Crystal, Symmetry, Method, Result, lab value
SmPd2As2, I4/mmm, DFT (r2SCAN), principal EFG component Vzz at the As site 14.5 ×10²¹ V/m²; (Vxx − Vyy)/Vzz at the As site 0.00; modulus of the arsenic nuclear quadrupole coupling e²Qq/h 109 MHz; highest As NQR frequency 54.4 MHz, -
TlCuZrSeS2, Cmcm, DFT (r2SCAN), energy above the hull (EAH) 15 meV atom⁻¹; cohesive energy Ec 4.47 eV/atom; ρ 6.06 g/cc; heat of formation with spin-orbit effects included -1.089 eV/atom, -
Ca8PtN4, F-43m, r2SCAN + SOC, electronic band gap at the r2SCAN+SOC level 0.46 eV, -
C2H6BaN8O4, C2/c, r2SCAN+rVV10, me* (2° from [001]) 2.3 m₀; electron effective mass at 2° from the normal to the bc plane 9.9 m₀; b-axis electron effective mass 12 m₀, -
HfTi2PtN, P4/mmm, DFT (r2SCAN), 5d-projected local density of states at the Fermi level per eV per hafnium atom 0.34; 3d-projected local density of states at the Fermi level per eV per titanium atom 0.89; 5d-projected local density of states at the Fermi level per eV per platinum atom 0.21; 2p-projected local density of states at the Fermi level per eV per nitrogen atom 0.033, -
La5B2O2N4, C2/m, DFT (r2SCAN), dip position in the reflection spectrum 560 nm; reflectance R(λ_dip) 11 %, -
V2RuPt2, C2/m, DFT (r2SCAN), V 3d orbital occupancy per atom 3.8; barycentre of the filled part of the V 3d band referenced to the Fermi energy -2.10 eV; Ru 4d orbital occupancy per atom 7.3; barycentre of the filled part of the Ru 4d band referenced to the Fermi energy -2.80 eV; Pt 5d orbital occupancy per atom 8.8; barycentre of the filled part of the Pt 5d band referenced to the Fermi energy -4.24 eV, -
ScRu2P2, I4/mmm, DFT (r2SCAN), shear modulus 102 GPa; tensile modulus 261 GPa; Poisson coefficient 0.28; ρ 6.99 g/cc; bulk modulus under hydrostatic loading 198 GPa; universal anisotropic index 0.38, -
La2TiN3H, Immm, DFT (r2SCAN), formation enthalpy -1.47 eV/atom, -
TlPuH2Br8, P-1, r2SCAN+rVV10, dNN(H–Br) 1.45 angstrom; dNN(Pu–Br) 2.68 angstrom; dNN(Tl–Br) 3.20 angstrom, -
bismuth vanadium tetraoxide, Pnna, DFT (r2SCAN), modulus of the vanadium nuclear quadrupole coupling e²Qq/h 5.27 MHz; highest V NQR frequency 1.11 MHz, "BiVO4 (C2/c): quadrupole coupling = 4.97 MHz (for V, for ⁵¹V, by solid-state nuclear magnetic resonance, on a polycrystal)"
Cs2Ca2Si3O9, Pc, DFT (r2SCAN), dNN(Si–O) 1.60 angstrom; dNN(Ca–O) 2.19 angstrom; dNN(Cs–O) 2.93 angstrom, -
Gd2HfO5, Pnma, DFT (r2SCAN), energy above the hull (EAH) 49 meV atom⁻¹; cohesive energy Ec 7.31 eV/atom; ρ 8.09 g/cc; heat of formation with spin-orbit effects included -3.731 eV/atom, -
ordered Hf0.5Ti0.5As, P-6m2, DFT (r2SCAN), 5d-projected local density of states at the Fermi level per eV per hafnium atom 0.47; 3d-projected local density of states at the Fermi level per eV per titanium atom 0.96; 4s-projected local density of states at the Fermi level per eV per arsenic atom 0.003; 4p-projected local density of states at the Fermi level per eV per arsenic atom 0.041, -
Sc10Ga3Te3, P-62m, DFT (r2SCAN), Sc 3d orbital occupancy per atom 1.9; barycentre of the filled part of the Sc 3d band referenced to the Fermi energy -1.58 eV; Ga 4s orbital occupancy per atom 1.3; barycentre of the filled part of the Ga 4s band referenced to the Fermi energy -6.29 eV; Ga 4p orbital occupancy per atom 2.9; barycentre of the filled part of the Ga 4p band referenced to the Fermi energy -1.73 eV, -
ScHfCo2, Fm-3m, DFT (r2SCAN), volume scaling exponent of the magnetic moment 1.76; bulk modulus under hydrostatic loading 131 GPa, -
C12H10Br2N2Zn, P-1, r2SCAN+rVV10, dNN(H–C) 1.08 angstrom; dNN(N–C) 1.29 angstrom; dNN(N–Zn) 2.04 angstrom; dNN(Zn–Br) 2.33 angstrom, -
GaGeO3, P-31m, DFT (r2SCAN), E(VB) − E(VB−1) 0.87 eV, -
C16H13FN2O2, P-1, r2SCAN+rVV10, formation enthalpy -0.16 eV/atom, -
CaEuNBr, R3m, hybrid DFT (HSE06), calculated bandgap 1.46 eV, -
C6H8NNaO5, Ima2, r2SCAN+rVV10, modulus of the nitrogen nuclear quadrupole coupling e²Qq/h 1.24 MHz; highest N NQR frequency 1.10 MHz, -
Ba3CrZr2O9, C2/m, r2SCAN+U, K0 165 GPa, -
Cs5TlPb8, R-3m, DFT (r2SCAN), atomic volume 44.9 Å³/atom, -
LiCaInN2, P21/c, DFT (r2SCAN), formation enthalpy -0.61 eV/atom, -